* RbPtGa₄Ge₂ in P4/mmm, tetragonal, compare: mixture: BEEF-vdW (remark: relaxed again to a volume 10% larger than its try's) formation energy calculated with the BEEF-vdW functional -0.245 eV/atom, BEEF-vdW ensemble spread in E_form 0.046 eV/atom, uncertainty in the energy above the competing-phase mixture 19 meV per atom, fraction of the ensemble in which it is lower in energy than the mixture of competing phases 7 %
* (101̄1)-oriented W₂Co₃Si surface in P6₃/mmc, hexagonal: DFT (r2SCAN) γ_surf 3.04 J m-2
* spinel MgCr₂O₄: r2SCAN+U magnetic moment per atom 0.00 μ_B/atom
* Ca₂Hg₂N in R3̄m, rhombohedral: r2SCAN+rVV10 calculated E_g 0.00 eV
* Ti₅Re₃OsPd in P4/mmm, tetragonal: DFT (r2SCAN) E_f -0.59 eV/atom
* Ru₂MnIn in I4/mmm, tetragonal: DFT (r2SCAN) (remark: the magnetic order is undecided) magnetic moment per atom 0.89 μ_B/atom
* W₂MoO₉ in P1̄, triclinic: r2SCAN+U crystal density 6.03 g/cm3, energy above the lowest-energy combination of other phases 26 meV per atom
* La₃BiO₃ in C2/m, monoclinic, elements: metals: DFT (r2SCAN) minimum site-exchange energy of two unlike atoms 5.78 eV
* CdZnAlAsSe₂ in P2, monoclinic: DFT (r2SCAN) hydrogenic donor ionization energy E_D 16.5 meV, hydrogenic donor radius 42.0 Å, effective static dielectric constant seen by a point charge 10.4
* SiAs in R3m, rhombohedral: HSE06+D3 calculated E_g 0.38 eV [lab value: SiAs (C2/m): band gap 1.45 eV (powder, diffuse reflectance)]
* (001)-oriented Co₃Si surface in Pmmm, orthorhombic, slab: large: DFT (r2SCAN) N adsorption energy (r2SCAN) -0.85 eV, O adsorption energy (r2SCAN) -0.25 eV, nitrogen adsorption energy minus oxygen adsorption energy with the r2SCAN meta-GGA functional -0.59 eV
* La₆SnTe₇ in R3, rhombohedral: r2SCAN+rVV10 E_f -1.78 eV/atom
* BaMg₃GeBiF in P3̄m1, trigonal: r2SCAN+rVV10 cell volume per atom 25.3 Å³/atom
* UTaC₂ in Pnma, orthorhombic: DFT (r2SCAN) E_f -0.57 eV/atom
* B2 ZrCo in Pm3̄m, cubic: DFT (r2SCAN) E_f -0.32 eV/atom [lab value: formation enthalpy -71.6 kJ/mol (298 K, direct synthesis calorimetry)]
* Be3Zn5As4I4 in P1, (011) surface, against: water: r2SCAN+rVV10 depth of the valence band maximum below the vacuum level in semilocal DFT 5.50 eV, semi-local DFT electron affinity (EA) 2.95 eV
* NaGa₅S₈ in Cmc2₁, orthorhombic: hybrid DFT (HSE06) calculated minimum direct band gap 2.91 eV, calculated electronic band gap E_g with SOC included 2.56 eV
* Sr₇PtSn₈O₂₄ in P4mm, tetragonal, compare: mixture: RPBE V_0 (RPBE) 14.30 Å³/atom, ΔE_f (RPBE) -1.832 eV/atom
* Ac₂O₂Te in P3̄m1, trigonal: DFT (r2SCAN) magnetic moment per atom 0.00 μ_B/atom
* (010)-oriented BiSbO₄ surface in Pnna, orthorhombic, slab: large: the study of adsorption in HSE06 (starting from r2SCAN's structures) energy of adsorption of OH from the Heyd–Scuseria–Ernzerhof (HSE06) functional 2.29 eV
* HoGa2 in P6/mmm, (11-22) surface: DFT (r2SCAN) work function Φ 4.08 eV
* CaSc2TeO7 in Cmcm: DFT (r2SCAN) bulk modulus B_0 157 GPa
* MnCr2N3 in P6322: DFT (r2SCAN) cell volume per atom 9.0 Å³/atom
* (100)-oriented Ni₂₀Sn₃B₆ surface in Fm3̄m, cubic, treated as non-magnetic: DFT (r2SCAN) γ_surf 2.17 J m-2